Computed values

| Compound | Symmetry | System | Functional | Remark | Result | measured |
|---|---|---|---|---|---|---|
| VTaC2 | R-3m | W_{Ta}, 1 in 7 | LDA | doubtful: it includes the strain energy of another functional's geometry | substitutional energy 1.53 eV | - |
| Ta4SnCa3O14 | R-3m | - | SevenNet-0 (machine-learned potential) | - | heat of formation -2.88 eV per atom | - |
| MnNbP | Pnma | (010) slab, 5.4 Å film | LDA | - | DOS near EF (about ±0.2 eV) 1.052 states/eV per atom; degree of spin polarisation around EF -15.13 %; largest atomic spin magnetic moment 2.631 μB | - |
| Ti2FeS4 | C2/m | - | MACE-MPA-0 (machine-learned potential) | - | volume 15.8 Å³/atom | - |
| alpha-ThSi2-type LaSi2 | - | (100) slab, 4.3 Å film | PET-OMat-S (machine-learned potential) | - | surface energy γ 0.94 J m-2 | - |
| 4H-Ge | - | (0001) slab, 20.0 Å film, hydrogen-capped | PBEsol | - | conduction band minimum below the vacuum level 4.08 eV | - |
| H2CrO2 | Cmc2_1 | freestanding sheet, 2 layers | r²SCAN | not the ground state | largest atomic spin magnetic moment 3.021 μB | - |
| beta-GaSe | P63/mmc | sheet, 4 layers | LDA | - | E_vac − E_VBM 5.45 eV | GaSe (P-6m2): ionisation energy 5.4 eV (ultraviolet photoemission in ultrahigh vacuum) |
| SnGe4Te5 | Cm | (010) surface, 4.2 Å film | PBEsol | - | conduction band minimum below the vacuum level 4.05 eV | - |
| HgCdTe2 | P3m1 | (11-20) slab, 6.9 Å film | PBEsol | - | E_vac − E_VBM 5.30 eV | - |
| ilmenite TiCdO3 | - | (10-11) slab, 17.4 Å film | PBEsol | - | conduction band minimum below the vacuum level 3.50 eV | - |
| Sr3ZrTi2O9 | Cmmm | - | RPBE | - | electron effective mass 0.66 m₀ | - |
| rock-salt NaCl | Fm-3m | (110) slab, 7.9 Å film | PBE+D3 | - | surface energy γ 0.49 J m-2 | NaCl (Fm-3m): surface energy 0.3 J/m² (in air, splitting) |
| MoWS4 | Pmma | - | rev-vdW-DF2 | - | heat of formation -1.04 eV per atom | - |
| B1 BaO | - | (110) slab, 9.9 Å film | PBE | - | mean nearest-neighbor separation 2.646 Å; distance between the top and bottom atomic planes of the slab 7.770 Å; minimum nearest-neighbour distance 2.582 Å | - |
| ferroelectric orthorhombic ZrO2 | - | neutral V_{O} (4-fold site), 24-atom cell | LDA | - | calculated largest gap near EF 2.232 eV; calculated E_LUMO − E_HOMO 1.012 eV | ZrO2 (phase not stated): band gap 5.8 eV (gate oxide) |
| CrF3 | R-3c | neutral Cr_{i}, 32-atom cell | SCAN | - | total magnetization of the cell 30 μB; largest atomic spin magnetic moment 3.799 μB | - |
| AlIn4ScN6 | Pm | - | PBEsol | - | volume 11.7 Å³/atom | - |
| Cu2SrO3 | Pmmn | Lu_{Sr}, 1 in 8 | WC | doubtful: it includes the strain energy of another functional's geometry | substitutional energy -1.54 eV | - |
| half-Heusler TiPtGe | F-43m | - | r²SCAN | - | volume 17.5 Å³/atom | - |
| AlLiS2 | R3m | (11-20) slab, 3.8 Å film | PBE | - | conduction band minimum below the vacuum level 2.91 eV | - |
| GaIn3AlP3As2 | Pm | - | MACE-MPA-0 (machine-learned potential) | - | GH 28.51 GPa; Hill-averaged Young's modulus 74.79 GPa; frequency of the highest optical mode at Γ in the computed cell 400.9 cm-1; excess enthalpy over a mechanical mixture of R3m In4GaP3As2 and R3m Al4GaP3As2 11.04 meV per atom; ν (Hill average) 0.312; empirically estimated Vickers hardness 4.304 GPa | - |
| CoLaSi | - | slab cut parallel to the (100) plane, about 8 Å thick (on the ordered crystal's own axes), with Sn for the outermost Si | r²SCAN | - | DOS near EF (about ±0.2 eV) 0.549 states/eV per atom | - |
| Al2GaPAs2 | P3m1 | neutral Al_{Ga}, 24-atom cell, from the pure elements | PBEsol | - | ΔEf -0.25 eV | - |